DFT results

glassy Si2N2O, barium-on-silicon substitution (Ba_Si) by HSE06 (remark: this method missed its lab check in oxides; a learned potential made the glass; only 3 of 6 sites gave a value) -> std. dev. over sites, vertical level vs. VBM, -1 → -2 0.42 eV
La6WO12 (space group No. 148), niobium-on-tungsten substitution (Nb_W), in the growth that favours it most by r2SCAN with HSE06 band edges -> formation energy in the -1 charge state with the Fermi level at the valence band maximum 2.06 eV
MgCr4O8 (space group No. 166) by HSE06 -> largest magnitude of the magnetisation integrated over one Cr-centred atomic sphere 2.59 μB, largest magnitude of the magnetisation integrated over one O-centred atomic sphere 0.23 μB
Ba2AuTe2F2 (space group No. 115) by r2SCAN+rVV10 -> Au NQCC (absolute value) 72.6 MHz, maximum gold nuclear quadrupole resonance (NQR) frequency 36.3 MHz
R-3c In5Cl9(11-20)/Cm B4C(010) interface by r2SCAN+rVV10 -> work of separation 1.63 J m-2, interface dipole (ID) -0.32 eV
Ti2AuSi2 (space group No. 127) by r2SCAN -> EFG tensor eigenvalue V_zz for Au -4.36 ×10²¹ V/m², asymmetry parameter of the electric field gradient at Au 0.00
ordered Sr0.8Ca0.2O (space group No. 87), nitrogen-on-oxygen substitution (N_O), site 2b at 0 0 0.5, in the growth that favours it most by r2SCAN with HSE06 band edges -> defect formation energy E^f for a mid-gap Fermi level 1.09 eV
Fe2TeO6 (space group No. 136) by r2SCAN -> Néel transition temperature 228 K, mean-field estimate of the ordering temperature 368 K, Curie–Weiss temperature -517 K, magnon energy bandwidth 46 meV, highest magnon speed 11 km s⁻¹; vs experimental value: Néel temperature 210 K (roughly, from magnetisation and heat capacity, on a polycrystal)
HfMn4Pt15 (space group No. 123) by r2SCAN -> EFG tensor eigenvalue V_zz for Hf -2.00 ×10²¹ V/m², Hf NQCC (absolute value) 163 MHz, maximum hafnium nuclear quadrupole resonance (NQR) frequency 34.9 MHz
Sc6PS2 (space group C2/m) by r2SCAN -> EFG tensor eigenvalue V_zz for P 0.69 ×10²¹ V/m², asymmetry parameter of the electric field gradient at P 0.97, EFG tensor eigenvalue V_zz for S 0.97 ×10²¹ V/m², asymmetry parameter of the electric field gradient at S 0.68, S NQCC (absolute value) 1.62 MHz, maximum sulfur nuclear quadrupole resonance (NQR) frequency 0.872 MHz
SrMnInCl5 (space group C2/c) by r2SCAN + SOC -> m_L(Mn) with the spin axis along [1 0 −0.14] 0.005 μB, orbital magnetic moment of manganese with spins along the b axis 0.004 μB
AlTaO4 (space group Pbcn), Al on Ta's site, in the growth that favours it most by r2SCAN with HSE06 band edges (remark: further charges may be stable) -> defect formation energy E^f for a mid-gap Fermi level 1.36 eV
Co14NiGe (space group No. 38) by r2SCAN + SOC -> magnetocrystalline anisotropy coefficient 0.10 MJ/m³, MCA energy 0.0074 meV per magnetic atom
CaRhIrSn2 (space group No. 129), Mössbauer hyperfine parameters of 193Ir by r2SCAN -> quadrupolar splitting for Ir -1.19 mm/s, EFG tensor eigenvalue V_zz for Ir -7.75 ×10²¹ V/m², asymmetry parameter of the electric field gradient at Ir 0.00
CsSi(P2O7)F (space group P21), S on F's site, in the growth that favours it most by r2SCAN with HSE06 band edges (remark: further charges may be stable) -> formation energy in the +1 charge state with the Fermi level at the valence band maximum 0.22 eV
Fe7CoN2 (space group Fm-3m) by r2SCAN -> C44 13.5 GPa